First-principles data

When Hf2CuNi3Al2 (space group P-4m2) is calculated with optB86b-vdW, the density of states within about 0.2 eV of the Fermi level is 0.619 states/eV per atom.
When SrPb$_2$Bi (space group P4/mmm) (-0.8% (110) biaxial strain) is calculated with DFT-HSE06 (remark: without LO-TO splitting), the highest zone-center phonon frequency is 129 cm⁻¹.
We ran PET-MAD-S 1.6 (machine-learned potential) on Ti$_6$PdIn (space group Pm$\bar{3}$) (remark: without LO-TO splitting) and found that its highest zone-center phonon frequency is 275 cm⁻¹.
We ran vdW-DF-cx on MgScIrNi (space group F$\bar{4}$3m) and found that its formation energy is -0.56 eV per atom.
We ran MS-B86bl on LaTi2PdRh (space group I4mm) and found that its density of states within about 0.2 eV of the Fermi level is 0.828 states/eV per atom.
We ran vdW-DF-cx on InZnF3 (space group Pm-3m) and found that its bulk modulus is 96 GPa.
When MgCdRh$_2$N$_2$ (space group P4/mmm) is calculated with DFT-r2SCAN, the elastic constant C33 is 632.4 GPa, the elastic constant C44 is 36.14 GPa, the Poisson's ratio (Hill average) is 0.338, the longitudinal speed of sound in a polycrystal is 5.371 km/s, the transverse speed of sound in a polycrystal is 2.660 km/s and the elastic Debye temperature is 372.5 K.
We ran PET-OMAD-S (machine-learned potential) on Ca$_2$SnS$_3$ (space group Immm) and found that its shear modulus (Hill average) is 33.93 GPa, its Young's modulus (Hill average) is 85.47 GPa, its highest zone-centre vibration of the computed cell is 245.2 cm⁻¹, its Poisson's ratio (Hill average) is 0.260, its longitudinal speed of sound in a polycrystal is 5.426 km/s and its transverse speed of sound in a polycrystal is 3.092 km/s.
We ran DFT-r2SCAN on Mg$_2$Rh$_2$P (space group P4/mbm) and found that its density of states within about 0.2 eV of the Fermi level is 0.432 states/eV per atom.
When CdHgZn$_5$O$_7$ (space group R3m) is calculated with DFT-r2SCAN, the formation energy is -1.32 eV per atom.
We ran HSE06+D3(BJ) on TiSn$_3$S$_6$Te$_2$ (space group P3m1) ([11$\bar{2}$0] axis strained by -4.5%, remaining dimensions unchanged) and found that its density of states within about 0.4 eV of the Fermi level is 0.189 states/eV per atom, its energy relative to the unstrained cell is 18.85 meV/atom and its uniaxial stress, positive in tension is -6.163 GPa.
When Ca$_2$Pd$_4$SiGeSb$_2$ (space group Amm2) (same cell size and shape as Ca$_2$Pd$_4$SiGeAs$_2$) is calculated with DFT-PBEsol, the mean distance to the nearest neighbour is 2.538 Å and the mean distance from the Sb site to its 5 nearest neighbours is 2.558 Å.
We ran DFT (LDA) on AgLu$_2$AsSe$_2$ (space group I$\bar{4}$m2) and found that its calculated band gap is 1.20 eV.
We ran DFT-r2SCAN on Cd5ZnSe6 (space group P3m1) and found that its volume is 27.8 Å³ per atom.
We ran DFT-HSE06 on CsKRb2Mg4P4 (space group I4mm) and found that its calculated band gap is 2.29 eV.
We ran DFT-r2SCAN on Zn$_3$Ga$_3$Sb$_2$AsS$_3$ (space group Cm) and found that its mean distance from As to its 4 nearest neighbours is 2.420 Å and its mean distance from Sb to its 4 nearest neighbours is 2.573 Å.
Measurements on In (I4/mmm) find a volume of 26.02 Å³/atom (diffraction). When body-centered tetragonal In is calculated with DFT (LDA), the volume is 24.9 Å³ per atom.
When GaInSb$_2$Te$_6$ (space group Imm2) is calculated with DFT-PBEsol, the formation energy is -0.10 eV per atom.
We ran DFT-PBEsol on Cd$_8$S$_2$Te$_3$Se$_3$ (space group P1) and found that its formation energy is -0.50 eV per atom.
We ran GFN1-xTB (tight binding) on Sn$_2$Si$_3$Ge$_3$ (space group Pm) (uniaxially strained by +1% along [001]) and found that its energy relative to the unstrained cell is 0.655 meV/atom and its uniaxial stress, positive in tension is 0.829 GPa.
We ran DFT-PBEsol on Mg$_2$CdZnO$_4$ (space group P$\bar{4}$m2) and found that its bulk modulus is 121 GPa.
When hcp Cd is calculated with DFT-PBEsol (remark: doubtful: two programs disagree under PBEsol; without LO-TO splitting), the highest zone-center phonon frequency is 94 cm⁻¹.
When Nb$_2$MoAu$_2$ (space group I4/mmm) is calculated with DFT-PBEsol, the elastic constant C33 is 301.3 GPa, the elastic constant C44 is 71.50 GPa, the Drude plasma energy (mean over directions) is 3.732 eV, the Drude plasma energy (in the basal plane) is 3.441 eV, the Drude plasma energy (along c) is 4.254 eV and the resistivity times mean free path, ρλ (mean over directions) is 15.65 10⁻¹⁶ Ω m².
When Sn$_2$S$_3$Te (space group P3m1) is calculated with rVV10, the density of states within about 0.2 eV of the Fermi level is 0.334 states/eV per atom.